At the PBE+D3(BJ) level, MnC2O6 (P21/c) (+2.4% biaxial strain in the (001) plane) shows an atomic volume of 14.4 Å3/atom. In the lab, unstrained MnC2O6 (C2/c) shows a volume of 14.68 Å³/atom (diffraction).
At the r²SCAN level, hexagonal ReSnS2Se2 (No. 187) (remark: doubtful: it includes the strain energy of another functional's geometry) shows a heat of formation of -0.09 eV/atom.
According to GGA-PBE, tetragonal AlCo2La2 (No. 127) has a heat of formation of -0.18 eV/atom.
At the GGA-PBEsol level, Fe2PtNi (P4mm) (+3% uniaxial strain along [001], other dimensions held) shows an average nearest-neighbor distance of 2.553 Å, a minimum first-shell distance around Fe of 2.522 Å and a longest Fe bond length in the first coordination shell of 2.693 Å.
According to GGA-PBEsol, tetragonal nickel(II) selenide (NiSe) (No. 131) ([001] axis strained by +3%, remaining dimensions unchanged) has a frequency of the lowest Γ-point optical mode (negative values denote imaginary frequencies) of 123.7 1/cm.
At the LDA level, rutile-type silicon dioxide (uniaxial [110] strain of +1.2%) shows a ΔE vs. the undeformed cell of 2.006 meV/atom and a uniaxial stress (tension positive) of 6.921 GPa.
At the LDA level, rhombohedral GeSb2S4 (No. 160) ([0001] axis strained by +1%, remaining dimensions unchanged) (remark: doubtful: the gap is so narrow that the bands may be inverted) shows an electron effective mass m* of 0.17 mₑ.
According to GGA-PBEsol, half-Heusler yttrium palladium bismuthide (No. 216) has a VRH shear modulus G of 41.69 GPa, an E_VRH of 108.0 GPa, an elastic constant C11 of 141.5 GPa, an elastic constant C12 of 61.23 GPa, an elastic constant C44 of 42.74 GPa and a Poisson's ratio (Hill) of 0.295.
According to GGA-PBEsol, hexagonal GaLuO3 (No. 194) (uniaxial [1-100] strain of -3.6%) has a cell parameter a of 3.335 Å, a cell parameter along the c axis of 11.73 Å, a crystal density of 8.408 g/cm^3, an average nearest-neighbor distance of 1.976 Å, a minimum first-shell distance around Ga of 1.922 Å and a longest Ga bond length in the first coordination shell of 1.956 Å. When unstrained GaLuO3 (phase not stated) is measured, the density is 8.8 g/cm³.
At the r²SCAN level, Ga2NAs (P3m1) (on the lattice of Ga2NP) shows a DOS within ~0.2 eV of EF of 0.061 states/eV per atom.
According to PET-OMAD-S (machine-learned potential), monoclinic Pb6SeTe5 (No. 12) has a VRH shear modulus G of 20.03 GPa, an E_VRH of 52.19 GPa, a Poisson's ratio (Hill) of 0.303, a polycrystalline P-wave velocity of 2.915 km/s, an isotropic aggregate VS of 1.551 km/s and a θD from the mean sound velocity of 161.6 K.
At the GGA-PBE level, tetragonal Co6NbTa (No. 123) ((100) plane strained biaxially by -1.2%) shows a DOS within ~0.2 eV of EF of 1.006 states/eV per atom, a ΔE vs. the undeformed cell of 4.583 meV/atom and a mean in-plane normal stress in the tension-positive convention of -4.905 GPa.